Calculated properties

DFT (r2SCAN) predicts that a neutral missing tellurium atom (site 2 of 2) in ordered ZnSe0.25Te0.75 (space group Pmm2) (calculated in a cell of 32 atoms) has a calculated widest gap near the Fermi level of 1.908 eV and a calculated gap between filled and empty levels of 1.908 eV. HISS predicts that a bromine atom occupying a chlorine lattice site in Tl2PtCl6 (thallium hexachloroplatinate) (space group Fm-3m) (1/24 substitution) has a calculated widest gap near the Fermi level of 3.393 eV and a calculated gap between filled and empty levels of 3.393 eV. hybrid DFT (HSE06) gives AlGaNP (space group Cm) a calculated widest gap near the Fermi level of 0.911 eV and a calculated gap between filled and empty levels of 0.911 eV. DFT (r2SCAN) gives C substituting for N (site 6 of 6) in Sc3GaAl2N6 (space group P3m1) (1 in 18) a calculated widest gap near the Fermi level of 1.681 eV and a calculated gap between filled and empty levels of 1.405 eV. HSE06+D3(BJ) predicts that a lithium atom occupying a silicon lattice site in CuSiO3 (copper metasilicate) (space group Pmma) (with 12.5% lithium) (remark: not the ground state) has a calculated widest gap near the Fermi level of 1.190 eV, a net spin moment of the cell of 5 μB and a largest spin moment on one atom of 0.762 μB. Experimentally, undoped CuSiO3 (dehydrated dioptase, R-3) has a band gap of 3.52 eV (powder, 300 K, UV-VIS reflectance). hybrid DFT (HSE06) gives a lutetium atom occupying a cadmium lattice site in greenockite (cadmium sulfide) (1/18 substitution) a calculated widest gap near the Fermi level of 2.167 eV and a calculated gap between filled and empty levels of 0.000 eV. As measured, undoped CdS (wurtzite, P63mc) has a band gap of 2.45 eV. DFT (PBEsol) gives a bromine atom occupying an oxygen lattice site (4-fold site) in orthorhombic perovskite strontium stannate (space group Pnma) (1/24 substitution) a calculated widest gap near the Fermi level of 1.578 eV and a calculated gap between filled and empty levels of 0.000 eV. Experimentally, SrSnO3 (Pnma) has an optical gap of 3.88 eV (298 K, direct allowed transition, undoped, UV-visible absorption). hybrid DFT (HSE06) gives a nitrogen atom occupying a sulfur lattice site in potassium scandium sulfide KScS2 (space group R-3m) (with 12.5% nitrogen) a calculated widest gap near the Fermi level of 2.774 eV and a calculated gap between filled and empty levels of 0.000 eV. MS-PBEl gives BaSe3 (barium triselenide) (space group P21212) a calculated widest gap near the Fermi level of 0.786 eV and a calculated gap between filled and empty levels of 0.786 eV. In the lab, BaSe3 (P-421m) shows a band gap of 1.6 eV (powder, optical absorption edge). hybrid DFT (HSE06) gives a hafnium atom occupying a titanium lattice site (site 1 of 4) in ordered TiPtGe0.5Si0.5 (space group R3m) (with 8.33% hafnium) a calculated widest gap near the Fermi level of 1.687 eV and a calculated gap between filled and empty levels of 1.687 eV. ωB97X gives a neutral yttrium-on-potassium antisite (site 1 of 2) in YK2SbS4 (space group P2/m) (calculated in a cell of 32 atoms) (remark: doubtful: the moment doesn't fit the electron count, so bands are partly filled on this k-mesh) a calculated widest gap near the Fermi level of 2.176 eV, a calculated gap between filled and empty levels of 0.000 eV, a net spin moment of the cell of 1 μB and a largest spin moment on one atom of 0.356 μB. hybrid DFT (HSE06) gives an arsenic atom occupying a carbon lattice site (2-fold site) in CuK3C4N4 (space group R3c) (1/8 substitution) a calculated widest gap near the Fermi level of 2.376 eV, a calculated gap between filled and empty levels of 1.193 eV, a net spin moment of the cell of 1 μB and a largest spin moment on one atom of 0.316 μB.